Calculated properties

Formula; Symmetry; System; Functional; Remark; Formation energy from the elements [eV per atom]; measured
Mn2FePdNi2 intermetallic; #156; -; SOGGA; -; 0.11; -
V3MnGa2C2 (vanadium manganese gallium carbide); #164; P-3m1 atomic arrangement with 17% mixed pairs; PBEsol; -; -0.46; -
HfSn2S2Te2Se2; C2/m; -; rev-vdW-DF2; -; -0.56; -
cadmium gallium telluride; #111; -; PBEsol; -; -0.30; -
Ag2ZnSnOTe3; #8; -; PBEsol; -; -0.27; -
Ru2CoNiSi4; Cmmm; -; LDA; doubtful: it includes the strain energy of another functional's geometry; -0.47; -
Cu2GaAlTe2Se2; #5; -; MACE-MPA-0+D3(BJ) (machine-learned potential); -; -0.37; -
CaSrSTe; #160; -; PET-MAD-S 1.6+D3(BJ) (machine-learned potential); -; -2.26; -
Rb2TeCl4Br2; #139; -; PBEsol; -; -1.29; -
PdSn4 intermetallic; #68; -; MS-PBEl; -; -0.29; formation enthalpy -135 kJ/mol
C7H6N2S8; #5; -; r2SCAN+D3(BJ); -; 0.14; -
Cr3Fe7Ni2Pd2 intermetallic; #99; -; PBEsol; doubtful; 0.09; -
lithium metathiogermanate; #44; -; MS-PBEl; -; -0.92; -
Sc6CoSe2 (scandium cobalt selenide); #189; -; PBEsol; -; -0.84; -
MgCdHg2Se4 (magnesium cadmium mercury selenide); #156; -; HSE06; -; -0.69; -
FeIn2S4; I-4; -; vdW-DF2; doubtful: it includes the strain energy of another functional's geometry; -0.65; -
Mo3GaC2 (molybdenum gallium carbide); #194; -; RPA@r2SCAN; -; -0.05; -
Ti3NbC2N2; #160; -; AM05; doubtful: it includes the strain energy of another functional's geometry; -1.40; -
HfPtSe2Te2; #12; -; MS0; doubtful: it includes the strain energy of another functional's geometry; -0.70; -
GaBiSe2 (gallium bismuth selenide); #15; -; BEEF-vdW; doubtful: it includes the strain energy of another functional's geometry; -0.29; -
RhIn2; I4/mcm; -; SCAN+rVV10; -; -0.39; -
Ti5Ge3C; P63/mcm; -; PBEsol; -; -0.86; -
Li2Tl2SiS6; #9; -; LDA; doubtful: it includes the strain energy of another functional's geometry; -0.74; -
FeRu5Sn6 intermetallic; #12; -; SevenNet-l3i5 (machine-learned potential); -; -0.09; -
BaSr2Sc2O6 (barium strontium scandium oxide); #139; -; WC; doubtful: it includes the strain energy of another functional's geometry; -3.29; -
RbYBiH; R3m; -; HSE06; -; -0.53; -
Ga3Al5PAs7; #160; -; PBEsol; -; -0.40; -
SrLi2Cu intermetallic; #63; -; PET-OMat-S (machine-learned potential); -; -0.03; -
RbMnS2 (rubidium manganese sulfide); #119; -; LDA; "not the ground state; doubtful"; -0.80; -
CuNi3Au3In3 intermetallic; #156; -; SevenNet-l3i5 (machine-learned potential); -; -0.08; -
TiCu2Al5 intermetallic; #139; -; vdW-DF-cx; -; -0.29; -
CdHg4S2Se3; Imm2; -; r2SCAN+rVV10; -; -0.34; -